CSi7 (space group P3m1, #156) by GFN1-xTB (tight binding) -> volume 19.3 A^3/atom
Heusler Au2InZr (space group Fm-3m, #225) by LDA -> volume 18.4 A^3/atom [experimental value: volume 19.05 Å³/atom (diffraction)]
potassium indium selenide KInSe2 (space group I4/mcm, #140) by LDA -> elastic stiffness coefficient c13 11.80 GPa, elastic stiffness coefficient c33 84.51 GPa, elastic stiffness coefficient c44 12.68 GPa, Voigt-Reuss-Hill Poisson ratio ν_VRH 0.256, polycrystalline P-wave velocity 3.204 km s⁻¹, v_t (polycrystal) 1.834 km s⁻¹
Mo2IrCu (space group P4mm) by r²SCAN -> density of states within about 0.2 eV of the Fermi energy 1.170 states/eV per atom, average Fermi velocity 2.340 10⁵ m/s
AlB2-type lutetium diboride by PET-OMAD-S (machine-learned potential) -> elastic stiffness coefficient c44 148.6 GPa, Voigt-Reuss-Hill Poisson ratio ν_VRH 0.197, polycrystalline P-wave velocity 5.998 km s⁻¹, v_t (polycrystal) 3.684 km s⁻¹, Debye temperature Θ_D from the average sound velocity 545.5 K
cubic cadmium telluride, (110) plane strained biaxially by -1% by GGA-PBE -> orientationally averaged effective hole mass (harmonic average) 0.170 m₀ [experimental value: unstrained CdTe (F-43m): hole mass 0.72 m_e]
AgPS4Zn (space group I-4, #82) by GGA-PBEsol -> volume 21.4 A^3/atom [experimental value: AgPS4Zn (Pna21): volume 20.59 Å³/atom (diffraction)]
rock-salt CsF (space group Fm-3m), -3% biaxial strain in the (001) plane by r²SCAN -> calculated energy band gap 6.04 eV [experimental value: unstrained CsF (NaCl structure, Fm-3m): band gap 9.8 eV]
C15 TaV2 (space group Fd-3m, #227), pressure: 6 GPa by GGA-PBEsol -> density of states within about 0.2 eV of the Fermi energy 1.259 states/eV per atom, orientationally averaged unscreened plasma frequency 3.578 eV, direction-averaged resistivity scaling figure of merit (ρ_0λ) 8.607 10⁻¹⁶ Ω m²
MgCdZnTe3 (space group P3m1) by HSE06@PBE -> calculated energy band gap 1.81 eV
lithium rhodium oxide LiRhO2 (space group R-3m, #166) by GGA-PBEsol -> lowest optical-branch frequency at the BZ center (negative for an imaginary mode) -204.1 cm^-1
IrCuAl2 intermetallic (space group P4/mmm, #123) by r²SCAN -> formation energy per atom -0.63 eV atom⁻¹
PtAu intermetallic (space group P4/mmm, #123) by r²SCAN (remark: doubtful) -> density of states within about 0.4 eV of the Fermi energy 0.723 states/eV per atom
TiNbRu2 intermetallic (space group P4/mmm, #123) by SevenNet-l3i5 (machine-learned potential) -> formation energy per atom -0.49 eV atom⁻¹
C2HfSi (space group P-4m2, #115) by LDA -> calculated energy band gap 0.00 eV
cubic rubidium sulphide, pressure: 4 GPa by HSE -> calculated minimum direct band gap 4.126 eV
PtCuAl2 intermetallic (space group P3m1, #156) by GGA-PBEsol -> bulk modulus 137 GPa
cubic antiperovskite CMgNi3, pressure: 3 GPa by r²SCAN -> density of states within about 0.2 eV of the Fermi energy 0.832 states/eV per atom, orientationally averaged unscreened plasma frequency 3.493 eV, direction-averaged resistivity scaling figure of merit (ρ_0λ) 10.98 10⁻¹⁶ Ω m² [experimental value: CMgNi3 (Pm-3m) at ambient pressure: plasma energy 2.11 eV (polycrystal, 300 K, Drude-Lorentz fit to infrared conductivity)]
cubic boron arsenide by GGA-PBEsol -> mean κ_lat (T = 300 K) 1228 W m⁻¹ K⁻¹, average lattice thermal conductivity of the isotopically pure crystal at 300 K 1412 W m⁻¹ K⁻¹ [experimental value: thermal conductivity 1300 W/(m K) (zincblende, single crystal, 298 K, nearly defect-free)]
Cr3Si-type Nb3Rh by r²SCAN -> volume 17.1 A^3/atom [experimental value: volume 16.73 Å³/atom (diffraction)]
MgZnO2 (space group P-4m2), -1% biaxial strain in the (100) plane by SCAN -> volume 11.6 A^3/atom
D022 TaNi3 (space group I4/mmm) by GGA-PBEsol -> elastic stiffness coefficient c13 186.6 GPa, elastic stiffness coefficient c33 356.2 GPa, elastic stiffness coefficient c44 133.3 GPa, Voigt-Reuss-Hill Poisson ratio ν_VRH 0.314, polycrystalline P-wave velocity 5.550 km s⁻¹, v_t (polycrystal) 2.888 km s⁻¹
CsAu (cesium auride) (space group Pm-3m, #221), (001) plane strained biaxially by +0.5% by GGA-PBEsol -> volume 35.8 A^3/atom [experimental value: unstrained CsAu (Pm-3m): volume 38.60 Å³/atom (293 K, diffraction)]
B2NP (space group I-42d, #122), (110) plane strained biaxially by +1.5% by GLLB-SC (remark: doubtful) -> CBM effective mass 0.36 m₀